Computed values

Formula & Symmetry & Case & Theory & Result & expt. \\
\hline
trigonal Ga3Sb2As & P3m1, #156 & - & PBEsol & V/N 26.6 A^3/atom & - \\
ScBiFe2O6 & R3 & no spin & PBE & DOS within ~0.2 eV of EF 0.940 states/eV per atom & - \\
tetragonal NbWNiSi6 & I4mm, #107 & - & PBE & calculated Eg 0.00 eV & - \\
Co2FeAl & Cmcm & - & PBEsol & DOS within ~0.4 eV of EF 0.495 states/eV per atom; spin polarization near EF -4.58 %; largest single-site spin moment (m_max) 2.723 μ_B & CoFe0.5Al0.5 (Pm-3m): ordered moment = 2.68 μB (film, 10 nm, for Fe, 300 K, XMCD sum rules) \\
rock-salt cadmium telluride & - & - & WC & DOS within ~0.2 eV of EF 0.411 states/eV per atom; average band velocity magnitude at EF 5.807 10⁵ m/s & - \\
rhombohedral AlBNSb & R3m, #160 & - & r2SCAN & V/N 14.5 A^3/atom & - \\
ScGaAl2N4 & P3m1 & - & PET-MAD-S 1.6 (machine-learned potential) & V/N 11.6 A^3/atom & - \\
tetragonal In3PAs2 & I-4m2, #119 & - & PBE & lowest optical phonon frequency at Γ (imaginary shown as negative) 50.10 cm^-1 & - \\